Calculated properties

KNaFe2Cl8 (C2/m)
functional: r2SCAN+U+rVV10
maximum sphere-projected spin moment: 3.90 Bohr magnetons

potassium copper phosphate (Pbca)
functional: r2SCAN+U
maximum sphere-projected spin moment: 0.70 Bohr magnetons
min E(other magnetic orders) − min E(altermagnetic orders): -1.1 meV per magnetic atom

tetragonal CoSe (P4/nmm)
functional: r2SCAN+rVV10
maximum sphere-projected spin moment: 1.59 Bohr magnetons

Cu₄CoS₄ (I4̄2m)
functional: DFT (r2SCAN)
maximum sphere-projected spin moment: 2.23 Bohr magnetons

Ba₃CoSb₂O₉ (P3̄m1)
functional: r2SCAN+U
maximum sphere-projected spin moment: 2.63 Bohr magnetons
measured: Ba3CoSb2O9 (6-layer polytype, P63/mmc): ordered moment = 1.35 μB (for Co, 2.3 K, powder neutron diffraction)

Sc2FeAuC (P4/mmm)
functional: DFT (r2SCAN)
maximum sphere-projected spin moment: 2.01 Bohr magnetons

chromium(V) fluoride (Pnma)
functional: r2SCAN+U+rVV10
maximum sphere-projected spin moment: 0.83 Bohr magnetons
min E(other magnetic orders) − min E(altermagnetic orders): -0.2 meV per magnetic atom

LiPd₂O₄ (Imma)
functional: DFT (r2SCAN)
maximum sphere-projected spin moment: 0.52 Bohr magnetons
min E(other magnetic orders) − min E(altermagnetic orders): -16 meV per magnetic atom